First-principles data

HSE06@PBE gives beta-trisilicon tetranitride (P = 4 GPa) a calculated smallest direct gap of 6.093 eV. In experiments on Si3N4 (c (cubic), Fd-3m) at ambient pressure, the band gap is 4.8 eV.

optB88-vdW predicts that trigonal Sn4NbS8Se2 (#156) (remark: doubtful: it includes the strain energy of another functional's geometry) has a formation energy of -0.5 eV per atom.

r²SCAN+rVV10 predicts that demicheleite-(Br) (bismuth thiobromide) (+3.6% [010] uniaxial strain) has a volume of 28 Å³ per atom. Experiment gives unstrained BiSBr (Pnma) a volume of 26.00 Å³/atom (diffraction).

PBE gives Cd2SeTe (R3m) (+2% biaxial strain in the (0001) plane, other dimensions held) a lowest optical phonon at the zone centre (negative if imaginary) of 33.28 cm⁻¹.

PBEsol gives Ni3CuAl4 (P4/mmm) (+3% uniaxial strain along [001], other dimensions held) a mean distance to the nearest neighbour of 2.513 Å, a shortest distance from Cu to its first shell of neighbours of 2.545 Å and a longest distance from Cu to its first shell of neighbours of 2.545 Å.

WC gives a sheet of ZrS2 a calculated smallest direct gap of 1.621 eV.

PBE predicts that orthorhombic Pt2CoFe (#65) has a formation energy of -0.2 eV per atom.

PET-OMAD-S (machine-learned potential) gives copper (Cu) (-3% isotropic strain within the (110) plane) an energy relative to the unstrained cell of 16.59 meV/atom and a mean in-plane stress, positive in tension of -7.873 GPa.

SevenNet-l3i5 (machine-learned potential) gives tetragonal Sn2PbZn3P6 (#115) (remark: without LO-TO splitting) a highest zone-center phonon frequency of 316 cm⁻¹.

RPBE gives tetragonal Cd3PtSe3Te (#123) a formation energy of -0.3 eV per atom.

RPBE gives an isolated sheet of MoW2S4Se2 (+1% equibiaxial in-plane strain) a calculated band gap of 1.6 eV.

PBEsol predicts that rock-salt caesium iodide has a density of 3.879 g/cm³, a mean distance to the nearest neighbour of 3.817 Å, a lattice constant a of 7.634 Å and a mean distance from the I site to its 6 nearest neighbours of 3.817 Å. In the lab, it shows a = 7.66 Å (β, rock-salt). In the lab, CsI (Pm-3m) shows a density of 4.51 g/cm³ (298 K, unactivated).